| compound | space group | system | method | result | observed |
|---|---|---|---|---|---|
| Lu₂ZnC | No. 194 | - | HSEsol | near-Fermi-level density of states (DOS, window half-width ≈ 0.2 eV) 0.819 states/eV per atom | - |
| CeCuGe | P63/mmc | -0.8% biaxial strain in the (0001) plane | DFT-PBEsol | near-Fermi-level density of states (DOS, window half-width ≈ 0.2 eV) 2.350 states/eV per atom; spin polarisation in the vicinity of the Fermi level 73.92 %; max. atomic spin moment ms 0.677 μB; strain energy 0.714 meV atom⁻¹; average in-plane stress (tensile positive) -0.850 GPa | unstrained CeCuGe (P63/mmc): ordered moment 1.11 μB (for Ce, 1.5 K, neutron powder diffraction) |